NaLiZnS2 in I-4m2 / WC / volume: 18.5 Å³ per atom
KLaH2 in P-3m1 / PBEsol / volume: 19.4 Å³ per atom
Ge$_{2}$Sb$_{2}$S$_{5}$ in Cm, No. 8 / PET-OMat-S (machine-learned potential) / volume: 24.8 Å³ per atom
γ-ZrH in P42/mmc / PBE / volume: 13.1 Å³ per atom [experimental value: volume 13.01 Å³/atom (diffraction)]
zeta-Nb$_{4}$C$_{3}$, -0.5% uniaxial strain along [11-20] / MEAM (force field) (remark: doubtful: the cells may differ in a second way, such as a distortion that only some of them made, so their differences needn't come from the stated change) / volume: 12.9 Å³ per atom
NiPdGe in P4/nmm, No. 129 / SevenNet-0 (machine-learned potential) / volume: 13.9 Å³ per atom
ordered GaTe$_{0.25}$Se$_{0.5}$S$_{0.25}$ in R3m, No. 160 / PBE+D3(BJ) / volume: 25.0 Å³ per atom
SnTe$_{2}$O$_{6}$ in Pa$\bar{3}$, No. 205 / AM05 / volume: 17.4 Å³ per atom
HfCo$_{2}$PdSi$_{4}$ in Pm, No. 6, -1.5% biaxial strain in the (010) plane / r2SCAN / volume: 13.5 Å³ per atom
ordered Si$_{1.5}$Ge$_{1.5}$N$_{4}$ in R3, No. 146, +3% uniaxial strain along [0001] / PBE+D3(BJ) / volume: 10.8 Å³ per atom
ordered Hf$_{0.375}$Ti$_{0.625}$Si in Pmm2, No. 25, at 5 GPa / LDA / volume: 14.5 Å³ per atom
FeCo$_{3}$ in Pmm2, No. 25, +0.5% biaxial strain in the (001) plane / EAM (force field) / volume: 11.2 Å³ per atom
ordered Sn$_{0.25}$Si$_{0.75}$ in P3m1, No. 156 / PBEsol / volume: 23.3 Å³ per atom
Ge$_{2}$As$_{2}$Te$_{5}$ in P$\bar{3}$m1, No. 164, P-3m1 order with 0% unlike pairs / rVV10 / volume: 28.7 Å³ per atom
W$_{2}$MoCrN$_{4}$ in P$\bar{3}$m1, No. 164, +1.5% uniaxial strain along [11-20] / MACE-MPA-0 (machine-learned potential) / volume: 9.7 Å³ per atom
GaTa in Cmmm, No. 65, +3% uniaxial strain along [010] / rSCAN / volume: 16.6 Å³ per atom
K$_{2}$ZrO$_{3}$ in Pnma, No. 62 / r2SCAN / volume: 17.8 Å³ per atom [experimental value: volume 18.20 Å³/atom (diffraction)]
RbIn$_{2}$FeF$_{10}$ in Pmma, No. 51 / PBE+U / volume: 15.1 Å³ per atom
ordered Sr$_{0.5}$Ca$_{0.5}$PbO$_{3}$ in P4/mmm, No. 123 / PW91 / volume: 16.0 Å³ per atom
cubic Cs$_{3}$Sb, -1% uniaxial strain along [110] / PET-OMat-S (machine-learned potential) / volume: 51.0 Å³ per atom
Ni$_{3}$Al in P$\bar{3}$m1, No. 164 / PBE / volume: 11.6 Å³ per atom
ordered Ba$_{0.5}$Sr$_{0.5}$O in P4/mmm, No. 123, at 6 GPa / AM05 / volume: 18.0 Å³ per atom
β-quartz SiO$_{2}$ / PBE+D3 / volume: 13.8 Å³ per atom [experimental value: volume 13.23 Å³/atom (diffraction)]
LaYSc2O6 in P-3m1 / SevenNet-0 (machine-learned potential) / volume: 14.6 Å³ per atom